When ZrTaSi2 (zirconium tantalum silicide) [P21/m, No. 11] (-1.6% uniaxial strain along [001]) is calculated with PBEsol, the theoretical band-gap energy is 0.00 eV.
When BN [P-6m2, No. 187] (+1% uniaxial strain along [11-20]) is calculated with LDA (VWN), the theoretical band-gap energy is 4.12 eV. Experimentally, unstrained BN (P-6m2) has an optical gap of 6.04 eV (deep-UV cryogenic micro-photoluminescence of the exciton).
We ran PBEsol on TiTaAlC (titanium tantalum aluminum carbide) [P-3m1, No. 164] (-1.5% biaxial strain in the (0001) plane) and found that its theoretical band-gap energy is 0.00 eV.
We ran HSE06@PBE on ordered Sn0.5Si0.5O2 [Pmn21, No. 31] (+0.75% biaxial strain in the (100) plane) and found that its theoretical band-gap energy is 3.76 eV.
We ran r²SCAN on β-CsCl (+2% uniaxial strain along [110], other dimensions held) and found that its theoretical band-gap energy is 5.45 eV. Experiment gives unstrained CsCl (CsCl type, Pm-3m) a band gap of 8.3 eV (mostly low-temperature values).
When ScGaAl2N4 [P3m1] (-1.5% biaxial strain in the (0001) plane) is calculated with PBE0, the theoretical band-gap energy is 4.66 eV.
We ran PBE on ordered Zr0.5Ti0.5H [Pm, No. 6] and found that its theoretical band-gap energy is 0.00 eV.
When CdCl2 (cadmium chloride) [Ibam, No. 72] is calculated with HSE06, the theoretical band-gap energy is 4.48 eV. Measurements on CdCl2 (R-3m) find a band gap of 6.4 eV (single crystal, near-normal-incidence reflectance).
We ran PBE0 on NaAgCl2 [P3m1] and found that its theoretical band-gap energy is 4.26 eV.
When CaMg2Bi2 [P-3m1] is calculated with HSE06@PBE, the theoretical band-gap energy is 1.16 eV.
When MgZn2HgSe4 [Pmm2] is calculated with PBE+D3(BJ), the theoretical band-gap energy is 0.95 eV.
We ran revTPSS on CdHgSeTe [Pmm2, No. 25] and found that its theoretical band-gap energy is 0.00 eV.